DFT results

[PET-MAD-S 1.6 (machine-learned potential)] hexagonal Mo2NbN3 in P-6m2: elastic-constant Debye temperature TD = 689.0 K
[HSEsol] trigonal HfSSe in P3m1: computed Eg^dir = 2.316 eV
[r2SCAN] TiHfCN in P4/mmm, +1.6% uniaxial strain along [001] (remark: without LO-TO splitting): ω_max(Γ) = 608 1/cm
[SevenNet-0 (machine-learned potential)] hexagonal Sc2CO in P-6m2: softest optical mode frequency at q = 0 (negative if unstable) = 200.5 1/cm
[PBE+D3(BJ)] Hg6SeS2Te3 in P31m: formation energy = -0.17 eV atom⁻¹
[PBEsol] trigonal AlGaScN3 in P3m1: computed Eg^dir = 1.955 eV
[MACE-MPA-0 (machine-learned potential)] tetragonal FeMnMo2 in P4/mmm: G_Hill = 55.20 GPa, Young's modulus (Voigt–Reuss–Hill average) = 151.2 GPa, c11 = 223.8 GPa, c12 = 182.5 GPa, c13 = 170.4 GPa, c33 = 242.2 GPa
[PBE] monoclinic Zn2HgCdTe4 in Cm, +2% uniaxial strain along [010]: maximum distance from Cd to its first-shell neighbors = 2.855 Å, mean transverse normal strain = -0.589 %
[PBEsol] monoclinic BaNCSCl in P21/m: volume = 22.1 Å3/atom; vs measured: volume 23.32 Å³/atom (diffraction)
[LDA] monoclinic Al2CuTi3 in P2/m, +4.5% shear strain between [001] and [010]: computed bandgap energy = 0.00 eV
[PBE] rhombohedral IrRuSi4 in R-3m: formation energy = -0.36 eV atom⁻¹
[GLLB-SC] GaAlN2 in Cm, -2.4% biaxial strain in the (100) plane: conduction-band effective mass = 0.26 m_0